First-principles data

According to LDA, a thin (001)-oriented layer of In2Ag3Au4 (approximately 8 Å thick, indexed in the ordered unit cell, with Sn on the outermost Ag sites) has a density of states within about 0.2 eV of the Fermi level of 0.367 states/eV per atom. At the PBEsol level, a (11-20)-oriented surface of Cd2RaP2 (No. 164) (film thickness 8.8 Å) shows a theoretical band gap of 0.58 eV. According to r2SCAN, a (110)-oriented surface of CoMnNbHf (No. 216) (film thickness 6.5 Å) has a net moment of 0.68 μB/atom. According to PBEsol, the neutral Te vacancy (V_Te) in AgPt2Te3 (No. 164) (36-atom host supercell) (remark: doubtful: the average over energy may be far from the value at the Fermi level itself, and can even change the other way) has a density of states within about 0.4 eV of the Fermi level of 0.329 states/eV per atom. At the r2SCAN+D3(BJ) level, Sn3TaS4Se4 (No. 6) shows a mean spacing of the layers of 6.064 Å. According to r2SCAN, NbBiMnO5 (No. 1) has a largest spin moment on one atom of 4.301 μB. At the r2SCAN+D4 level, a (010)-oriented surface of Al5NAs4 (No. 8) (film thickness 5.8 Å) shows an ionization energy of 5.50 eV. According to PBEsol, Mn16SiGe (No. 12) has an energy of formation of -0.10 eV/atom. According to HISS+SOC, TaNb2W4Cr (C2/m) has a theoretical band gap of 0.00 eV. According to r2SCAN, Si4AsN3O2 (No. 1) has an onset of strong absorption (10 per μm) of 4.549 eV, a reflectance at 589 nm of 13.30 %, a refractive index at 589 nm of 2.148, an extinction coefficient at 589 nm of 0.000, a refractive index at 193 nm of 2.475 and an extinction coefficient at 193 nm of 1.211. According to r2SCAN, neutral vanadium on the Ru site (site 1 of 2) in Ru6WV (No. 187) (24-atom host supercell) has a mean outward shift of the defect site's first shell of neighbours of 0.014 Å and a largest shift of a host atom of 0.247 Å. At the optB88-vdW level, the (100) surface of ScRuPtSn (I-4m2) (4.3 Å film) shows a work function of 3.92 eV. According to MACE-MPA-0 (machine-learned potential), Pb3SnCs4Br12 (No. 87) has a bulk modulus of 17 GPa. According to PBEsol+DMFT, a (100)-oriented surface of Al2Fe3B2 (No. 65) (film thickness 5.8 Å) has a largest lasting moment of a d shell in the paramagnet of 2.497 μB and a largest instantaneous moment of a d shell of 2.682 μB. At the LDA level, pyrite-type SiN2 shows a theoretical widest gap near the Fermi level of 5.175 eV and a theoretical gap between filled and empty levels of 5.175 eV. At the BEEF-vdW level, the (110) surface of SrAsH (P21/m) (6.3 Å film) shows an ionization energy of 3.95 eV. According to rSCAN, the neutral S vacancy (V_S) in antifluorite lithium sulphide (48-site supercell, μ_S at the S-rich limit) (remark: doubtful: it includes the strain energy of another functional's geometry) has a defect formation energy of 5.27 eV. At the r2SCAN+rVV10 level, Ti2Ni (Fd-3m) shows an energy of formation of -0.29 eV/atom. In experiments on Ti2Ni (Fd-3m), the formation enthalpy is -75.9 kJ/mol (solution calorimetry in liquid Al). According to PBEsol, the (0001) surface of Tb2O3 (P-3m1) (11.5 Å film) has a surface energy of 0.88 J/m2. At the r2SCAN+D3(BJ) level, VWS2Se2 (No. 156) shows a lattice constant a of 3.239 Å and a lattice constant c of 25.07 Å. According to MACE-MPA-0 (machine-learned potential), ZnAl2SeTe3 (P1) has an energy of formation of -0.58 eV/atom. At the PBEsol+DMFT level, Pd replacing Cu (Pd_Cu) in CuCo4Zr (No. 216) (1 out of 4) shows a largest lasting moment of a d shell in the paramagnet of 0.605 μB and a largest instantaneous moment of a d shell of 1.538 μB. According to r2SCAN, the (10-10) surface of WCoGe (P-62m) (10.4 Å film) (remark: doubtful) has a mean distance to the nearest neighbour of 2.406 Å, a distance between the film's outermost nuclei of 9.935 Å and a shortest distance between two atoms of 2.288 Å. At the r2SCAN level, the (100) surface of RhCu3 (I4/mmm) (3.7 Å film) shows a mean distance to the nearest neighbour of 2.488 Å, a distance between the film's outermost nuclei of 1.877 Å and a shortest distance between two atoms of 2.482 Å. At the LDA level, Ru2Ca2BC (No. 99) (remark: doubtful: it includes the strain energy of another functional's geometry) shows an energy of mixing from CaRuB and CaRuC in the P4/nmm structure of -6.508 meV/atom. According to r2SCAN, Fe replacing Mg (Fe_Mg) in AlAgMg2S4 (No. 121) (1 out of 16) has a net spin moment of the cell of 4 μB and a largest spin moment on one atom of 3.429 μB. According to r2SCAN, a (100)-oriented surface of Sc5SiS5 (No. 12) (film thickness 5.5 Å) has a density of states within about 0.2 eV of the Fermi level of 0.263 states/eV per atom. According to HSE06, Bi replacing Si (Bi_Si) in Cu2CaBaSi2 (No. 164) (1 out of 8) (remark: doubtful: it includes the strain energy of another functional's geometry) has a substitution energy of -0.91 eV. According to PBEsol, a (001)-oriented surface of SnSrRb2Te4 (No. 121) (film thickness 15.9 Å) has an electron affinity of 4.24 eV. According to WC, a (100)-oriented surface of Ag2TeI4 (No. 87) (film thickness 4.0 Å) has a theoretical band gap of 0.00 eV. At the HLE17 level, a neutral Bi-on-Ag antisite in PtAgBi6 (R-3) (32-atom cell) shows a density of states within about 0.4 eV of the Fermi level of 0.543 states/eV per atom. According to PBEsol, Nb3TiC2As2 (No. 156) has a lowest optical phonon at the zone centre (negative if imaginary) of 121.1 cm⁻¹.